Benchmark for LiTlNd2Mo4O16 (C2/c)

Volume
- calculated, r²SCAN: 14.12 Å³/atom
- measured: 14.03 Å³/atom (diffraction)